Calculated properties

1. Mg$_{4}$SSe$_{2}$Te in I$\bar{4}$2m: PET-OMat-S (machine-learned potential) (remark: without LO-TO splitting) top zone-centre optical mode 307 cm^-1
2. chalcopyrite GaCuTe$_{2}$, -1.5% uniaxial strain along [100]: hybrid DFT (HSE06) computed lowest direct bandgap 1.330 eV, reciprocal of the direction-averaged inverse hole effective mass 0.204 mₑ, strain energy 0.918 meV atom⁻¹, applied uniaxial stress (σ > 0 for tension) -0.703 GPa [measured: GaCuTe2 (I-42d): hole mass = 0.65 m_e (powder, doped, 300 K, density-of-states mass from measured Seebeck and Hall data); unstrained GaCuTe2 (I-42d): band gap = 1.24 eV (at about 300 K)]
3. MgHCl in P6$_{3}$/mmc, +1.5% biaxial strain in the (11-20) plane: GLLB-SC computed band-gap energy 6.57 eV
4. ZnCsP in P$\bar{6}$m2: BEEF-vdW effective mass of electrons 0.12 mₑ
5. GaFeRbF$_{6}$ in P312: DFT (PBEsol) enthalpy of formation -2.45 eV atom⁻¹
6. AlCuAgNi in Pmmm, +3% biaxial strain in the (001) plane: WC computed band-gap energy 0.00 eV
7. LiAg2SbCl6 in R3, #146: DFT (r2SCAN) crystal density 3.889 g cm⁻³, mean NN distance 2.596 Å, cell length a 6.791 Å, unit-cell parameter c 17.87 Å, average distance from the Sb site to its 6 nearest neighbors 2.666 Å
8. SO$_{2}$ in Aea2, +1.6% uniaxial strain along [100]: rev-vdW-DF2 optical transition energy (median) 8.475 eV, strain energy 0.039 meV atom⁻¹, applied uniaxial stress (σ > 0 for tension) 0.217 GPa
9. C$_{9}$H$_{8}$BrNO in P$\bar{1}$, at 4 GPa: optB88-vdW computed lowest direct bandgap 2.716 eV
10. Li3MoO3Cl3 in R3: hybrid DFT (HSE06) computed lowest direct bandgap 4.053 eV
11. SnGeS$_{2}$Se$_{2}$ in Cm, +2% biaxial strain in the (100) plane, other dimensions held: rev-vdW-DF2 computed lowest direct bandgap 0.401 eV
12. LiReO4 in I41cd: hybrid DFT (HSE06) bulk modulus K 26 GPa